Computed values

SevenNet-0 (machine-learned potential) predicts that PTaO4 in Cmcm has a B0 of 115 GPa. LDA gives TiO2(B) in C2/m a B0 of 209 GPa. Measurements on TiO2 (rutile, P42/mnm) find a bulk modulus of 211 GPa. GFN1-xTB (tight binding) predicts that Ga2AlAs3 in Cm has a B0 of 58 GPa. MACE-MPA-0 (machine-learned potential) gives ordered Sc0.5Ga0.5N in P3m1 (lattice fixed to that of InGaN2) a B0 of 87 GPa. GGA-PBEsol predicts that BAlAsSb in Pmm2 has a B0 of 81 GPa. GGA-PBEsol gives fluorite-type PtGa2 a B0 of 131 GPa. GFN1-xTB (tight binding) predicts that MoSSe in P63mc (remark: doubtful: it relaxed to a cell whose proportions differ from the given one's by over 8%) has a B0 of 49 GPa. PET-OMat-S (machine-learned potential) gives TiTaSi2 in Pmm2 a B0 of 123 GPa. GGA-PBEsol gives FePd3 in P4/mmm (remark: not the ground state) a B0 of 198 GPa. Measurements on FePd3 (atomically ordered cubic (Cu3Au type), Pm-3m) find a bulk modulus of 183 GPa (high-pressure powder neutron diffraction). GGA-PBEsol predicts that BeCd2HgS4 in Pmm2 has a B0 of 66 GPa. SevenNet-l3i5 (machine-learned potential) predicts that Mg3In2O5F2 in I4/mmm has a B0 of 122 GPa. SevenNet-l3i5 (machine-learned potential) predicts that germanium(IV) oxide in C2/m has a B0 of 162 GPa. Measurements on GeO2 (P42/mnm) find a bulk modulus of 247 GPa (powder, diamond-anvil X-ray diffraction).